First-principles data

Q: What does GGA-PBEsol give for ordered HgS0.5Te0.5 (P-4m2, tetragonal)?
A: The lowest Γ-point phonon frequency excluding acoustic modes (imaginary reported as negative) is 19.60 1/cm.

Task: estimate the PET-OMat-S (machine-learned potential) result for MnPtNiIn (F-43m).
Answer: second-order elastic constant C11 118.8 GPa, second-order elastic constant C12 151.1 GPa and second-order elastic constant C44 63.30 GPa

Task: estimate the GGA-PBEsol result for ordered Hf0.2Zr0.4Ti0.4N (Immm, orthorhombic) ((001) plane strained biaxially by +0.5%).
Answer: atomic volume 10.9 Å^3/atom

Q: What does GGA-PBEsol give for CoCu (R-3m, rhombohedral) (at p = 10 GPa)?
A: The ρ is 9.800 g/cm^3, the average distance from each atom to its closest neighbor is 2.425 Å and the minimum nearest-neighbour distance for Cu is 2.425 Å.

Task: estimate the SevenNet-0 (machine-learned potential) result for CdMnO6Ti2 (R3, rhombohedral) (remark: without LO-TO splitting).
Answer: highest-frequency Γ mode without LO–TO splitting 645 1/cm

Task: estimate the GGA-PBE result for ordered Sc0.25In0.75N (Pm-3m, cubic).
Answer: lowest Γ-point phonon frequency excluding acoustic modes (imaginary reported as negative) 110.7 1/cm

Q: What does r²SCAN+rVV10 give for ordered W0.75Mo0.25S2 (P-6m2, hexagonal)?
A: The electron band mass is 0.66 m0.

Task: estimate the optB86b-vdW result for InC (P63/mmc).
Answer: D(E) averaged from about 0.2 eV below to about 0.2 eV above E_F 0.500 states/eV per atom and mean Fermi speed 6.090 10⁵ m/s

Q: What does GGA-PBE give for Ta3V8W (R3m) (-1.2% biaxial strain in the (0001) plane)?
A: The ε_⊥ (normal to the (0001) plane) is 1.348 %.

Task: estimate the MACE-MPA-0 (machine-learned potential) result for Cu3In2Ni3 (R-3m, rhombohedral).
Answer: ΔH_f -0.01 eV atom⁻¹

Task: estimate the MACE-MPA-0 (machine-learned potential) result for ordered Co2Hf0.5Ti0.5Ge2 (Cmmm, orthorhombic).
Answer: K_0 176 GPa

Task: estimate the PET-MAD-S 1.6 (machine-learned potential) result for Ge3N8Zr3 (C2, monoclinic).
Answer: lowest Γ-point phonon frequency excluding acoustic modes (imaginary reported as negative) 53.71 1/cm

Q: What does GGA-PBEsol give for C2NbW (Pmm2, orthorhombic) (cell parameters taken from WVC2)?
A: The calculated E_gap is 0.00 eV.

Q: What does GGA-PBEsol give for LaLiO7V2 (I-4m2, tetragonal) (ε_[110] = +2%, uniaxial)?
A: The atomic volume is 11.7 Å^3/atom.

Q: What does PET-MAD-S 1.6 (machine-learned potential) give for Ru3SiGe4 (P3m1)?
A: The atomic volume is 17.6 Å^3/atom.

Task: estimate the revTPSS result for ordered PbHf0.5Ti0.5O3 (Amm2, orthorhombic) (remark: doubtful: it includes the strain energy of another functional's geometry).
Answer: ΔH_f -2.44 eV atom⁻¹

Task: estimate the GGA-PBEsol result for SnSeN2S (I-4m2) (-1% uniaxial strain along [110]).
Answer: calculated E_gap 0.00 eV

Q: What does LDA give for Al2CoRu (P4/mmm, tetragonal)?
A: The ΔH_f is -0.67 eV atom⁻¹.

Task: estimate the GGA-PBE result for AsIPbSr (Pmm2, orthorhombic) (at p = 2 GPa).
Answer: atomic volume 43.6 Å^3/atom

Task: estimate the GGA-PBEsol result for a two-dimensional crystal of NbS2 (niobium disulphide).
Answer: lowest Γ-point phonon frequency excluding acoustic modes (imaginary reported as negative) 215.9 1/cm

Task: estimate the HSE06@PBE result for ordered CsCl0.5Br0.5 (P4/mmm, tetragonal) (cell parameters taken from Tl2ClBr).
Answer: calculated E_gap 5.83 eV

Task: estimate the HSE06@PBE result for Ba2OsH6 (Fm-3m).
Answer: calculated lowest direct bandgap 3.405 eV

Q: What does rigid-ion Morse (force field) give for alpha-quartz GeO2 (P3221)?
A: The atomic volume is 16.6 Å^3/atom.
Measurements on it find a volume of 13.53 Å³/atom (diffraction).

Task: estimate the GGA-PBE result for Li2MnO8V3 (P63mc, hexagonal).
Answer: largest local magnetic moment (spin contribution) 4.009 μ_B

Task: estimate the SevenNet-0 (machine-learned potential) result for C3Ge3Si4Ta2 (P3m1, trigonal) (remark: doubtful: it includes the strain energy of another functional's geometry).
Answer: ΔH_f 0.14 eV atom⁻¹

Q: What does GGA-PBE give for a two-dimensional crystal of MoReS4 (biaxially strained in plane by +1.6%)?
A: The workfunction is 4.39 eV.

Task: estimate the PET-OMat-S (machine-learned potential) result for NbS4Ti (I41/a, tetragonal).
Answer: energy relative to the R-3m phase -76.85 meV atom⁻¹

Task: estimate the PET-MAD-S 1.6 (machine-learned potential) result for Pt2GeSi (Pmc21) (+2.4% uniaxial strain along [001]).
Answer: atomic volume 15.9 Å^3/atom

Task: estimate the r²SCAN result for ordered CsSnCl1.5Br1.5 (Pmm2, orthorhombic) ((001) plane strained biaxially by -1.2%).
Answer: calculated E_gap 0.97 eV
Experimentally, unstrained CsSnCl1.5Br1.5 (alloy, Pm-3m) has a band gap of 2.26 eV (diffuse reflectance).

Task: estimate the GGA-PBE result for AsBrCuGa (I212121, orthorhombic) (uniaxial [100] strain of -2.25%, laterally clamped).
Answer: elastic strain energy 2.322 meV atom⁻¹ and uniaxial tensile stress (negative in compression) -1.300 GPa

Q: What does GGA-PBE give for ReS3Se3Sn2 (P3m1, trigonal)?
A: The D(E) averaged from about 0.2 eV below to about 0.2 eV above E_F is 0.407 states/eV per atom.

Task: estimate the rev-vdW-DF2 result for CuO (copper(II) oxide) (P4/nmm, tetragonal).
Answer: D(E) averaged from about 0.4 eV below to about 0.4 eV above E_F 0.483 states/eV per atom and highest Γ-point phonon frequency of the simulation cell 579.8 1/cm